DFT results

[r²SCAN] AgZnF5 (C2/c), (100) surface: surface energy = 0.30 J/m²
[r²SCAN] ordered Mg0.5Zn0.5Cl2 (P21/c, No. 14): lattice thermal conductivity in its best direction at 300 K by the Boltzmann equation in r2SCAN = 1.20 W/(m K)
[r²SCAN] CsKHfO3 (Pnma): density = 5.65 g/cm³, energy above competing phases = 8 meV/atom, cohesive energy = 5.45 eV/atom
[r²SCAN] Sc4MgB4ON2 (R-3m, No. 166), no spin: density = 3.71 g/cm³, cohesive energy = 6.18 eV/atom, states at Fermi level = 0.164 per eV per atom
[r²SCAN] potassium fluoride (P63/mmc, No. 194): formation energy = -2.89 eV per atom; vs experiment: KF (Fm-3m): formation enthalpy -568.6 kJ/mol, or -2.947 eV/atom (298 K)
[GGA-PBEsol] Sc7O2N5 (C2/m): volume = 11.0 Å³ per atom
[r²SCAN] Pd5TlAs (111) surface (P4/mmm, No. 123): work function = 4.65 eV
[HSE] β-manganese dioxide (P42/mnm, No. 136): volume = 9.1 Å³ per atom; vs experiment: volume 9.30 Å³/atom (diffraction)
[r2SCAN+rVV10] Mg2Zr3N5 (C2/m, No. 12): magnetic moment = 0.00 μB per atom
[r2SCAN+rVV10] CrSbSe4 (C2/m, No. 12): formation energy = -0.47 eV per atom
[r²SCAN] Ti3CN (C2/m, No. 12), spin-orbit: if heavy: resistivity at 300 K of a square wire 8 nm wide in r2SCAN, with any correction for spin-orbit coupling = 39.6 μΩ cm
[GGA-PBEsol] AgNb6S8 (P-6, No. 174): volume = 17.2 Å³ per atom
[r²SCAN] HgTi2O5 (01-1) surface (P-1, No. 2): ionization energy = 7.17 eV
[r2SCAN+rVV10] Dy9H11S8 (R-3m, No. 166): formation energy = -1.63 eV per atom
[r²SCAN] Ag2ZnIn2S5 (Cm, No. 8): lattice thermal conductivity along c at 300 K by the Boltzmann equation in r2SCAN = 1.04 W/(m K)
[r²SCAN] Li4ScZn12Al12 (I-43m): calculated band gap = 0.00 eV